{"formula": "ZrPtSe4", "sg": "P2/m", "case": "at 1 GPa", "xc": "GFN1-xTB (tight binding)", "remark": "doubtful: it relaxed to a cell whose proportions differ from the given one's by over 8%", "cell volume per atom [A^3/atom]": 21.2}
{"formula": "hexagonal close-packed rhenium", "xc": "MACE-MPA-0 (machine-learned potential)", "cell volume per atom [A^3/atom]": 15.2, "experiment": "volume 14.71 Å³/atom (diffraction)"}
{"formula": "WNb2VO8", "sg": "Pm, #6", "xc": "DFT (PBEsol)", "cell volume per atom [A^3/atom]": 11.0}
{"formula": "TiNiCuAl", "sg": "P4mm, #99", "xc": "DFT (PBEsol)", "cell volume per atom [A^3/atom]": 12.9}
{"formula": "ordered GaP0.5As0.5", "sg": "P-4m2, #115", "xc": "DFT (PBE)", "cell volume per atom [A^3/atom]": 22.2}
{"formula": "ordered In0.5GaAl0.5S3", "sg": "R3, #146", "xc": "DFT-LDA", "cell volume per atom [A^3/atom]": 18.3}
{"formula": "ordered In0.5Ga0.5AlO3", "sg": "Pm, #6", "xc": "SevenNet-0 (machine-learned potential)", "cell volume per atom [A^3/atom]": 11.1}
{"formula": "VNiSi", "sg": "F-43m, #216", "xc": "DFT (PBE)", "cell volume per atom [A^3/atom]": 13.7}
{"formula": "β1-trinickel silicide", "xc": "DFT (PBEsol)", "cell volume per atom [A^3/atom]": 10.4}
{"formula": "TaNb2PO10", "sg": "P4mm", "xc": "SevenNet-l3i5 (machine-learned potential)", "cell volume per atom [A^3/atom]": 17.1}
{"formula": "MgZnO2", "sg": "R3m", "case": "+1.5% biaxial strain in the (0001) plane", "xc": "WC", "cell volume per atom [A^3/atom]": 12.2}
{"formula": "IrNiGeSi", "sg": "P4mm, #99", "xc": "SevenNet-0 (machine-learned potential)", "cell volume per atom [A^3/atom]": 13.8}
{"formula": "PdFe", "sg": "P-6m2, #187", "xc": "EAM (force field)", "cell volume per atom [A^3/atom]": 13.3}
{"formula": "ordered HgS0.8Se0.2", "sg": "R3m, #160", "xc": "PET-OMAD-S (machine-learned potential)", "cell volume per atom [A^3/atom]": 26.0}
{"formula": "Tl2LaLuS4", "sg": "C2/m", "xc": "DFT (PBE)", "cell volume per atom [A^3/atom]": 27.7}
{"formula": "TeSe5", "sg": "P1, #1", "case": "under uniaxial strain of -1% in the [001] direction", "xc": "DFT (PBEsol)", "cell volume per atom [A^3/atom]": 25.2}